First-principles data

cubic LaCo13 in Fm-3c, no. 226 | a learned potential, at 300 K with vibrations, on a structure that the potential relaxed and DFT didn't | MLIP atomic volume at 300 K with phonon contributions 12.82 Å3/atom [measured: volume = 12.99 Å³/atom (diffraction)]